DFT results

Compound; Space group; System; Functional; Remark; Theoretical band gap [eV]; experiment
AlGa2ScN4; Pmm2, No. 25; ε = +3% along [100], all other strain components zero; optB88-vdW; -; 2.33; -
Na4RaP2; R-3m; -; r²SCAN+SOC; -; 1.21; -
Na3K3H4F2; Cm, No. 8; -; DD-r²SCANH; -; 6.42; -
SnTaV2; Cmcm, No. 63; -0.75% (001) biaxial strain; r²SCAN; -; 0.00; -
Au2MgBa; R-3m, No. 166; -; HSE12s; -; 0.00; -
AgYBaSe3; Cmcm, No. 63; cell parameters taken from BaYAgTe3; HSE06; -; 2.37; -
PbVO2; R-3m, No. 166; +2% strain applied along the [1-100] axis; HSE06; -; 0.00; -
Zn2CdTe3; P3m1, No. 156; -; HSE06; -; 1.73; -
chalcopyrite BeGeAs2; -; -; PBEsol+D3(BJ); -; 0.50; -
GaLuAg2Se2Te2; C2, No. 5; -; B3PW91; -; 2.03; -
HfTiS4; P-3m1; +1.2% biaxial strain in the (0001) plane; r²SCAN0; -; 2.01; -
Ga8AuCuAg2; I4/mmm, No. 139; -; rev-vdW-DF2; -; 0.00; -
Ti2ZnN; P63/mmc; +2% biaxial strain in the (0001) plane, other dimensions held; HSE06; -; 0.00; -
GeF4; I-43m; at 4 GPa; r²SCAN+rVV10+SOC; -; 6.02; -
wurtzite GeC; P63mc; -; HSE06; -; 3.25; -
Cu2TiSi; P4/mmm, No. 123; -; HSEsol; -; 0.00; -
palladium; Fm-3m, No. 225; +1.2% strain applied along the [110] axis; HSE06; -; 0.00; unstrained Pd (Fm-3m): band gap = 0 eV (a metal, no gap)
CdHgZn2S4; Cm; +1.5% uniaxial strain along [010], other dimensions held; r²SCAN; -; 1.37; -
Zn3Se2Te; Imm2; -3% biaxial strain in the (001) plane; LC-ωPBE; -; 6.70; -
K2TeBr6; I4/m; on the lattice of Rb2TeBr6; r²SCAN; -; 2.41; unstrained K2TeBr6 (P21/c): optical gap = 2.17 eV (optical)
HgCdMn2S3Se; Pm, No. 6; -; r²SCAN; not the ground state; 0.63; -
Fr2CsRbPt2H4; Amm2; -; HSE06; -; 1.97; -
LaPtNi; Imma; -; HSE06; -; 0.00; -
Ga5In3Sb8; P3m1; -; AM05; -; 0.00; -
FeV5; Cmmm, No. 65; -; HISS; -; 0.00; -
CuCd; P4/mmm, No. 123; -; HISS+SOC; -; 0.00; -
Ga2CuLiSe2S2; C2, No. 5; -; PBEsol+D3(BJ); -; 1.24; -
ScAgZnAl; F-43m; on the lattice of ScCuZnAl; PBEsol; -; 0.00; -
TaSnTiSe6; P3m1, No. 156; +1% (10-10) biaxial strain; vdW-DF-C09; -; 0.00; -
YScIn6; P4/mmm; -; MS0; -; 0.00; -
yttrium hafnate pyrochlore; -; -; DD-RSH-CAM; -; 6.13; -
Ni2CaGe2; I4/mmm, No. 139; -; TM; -; 0.00; -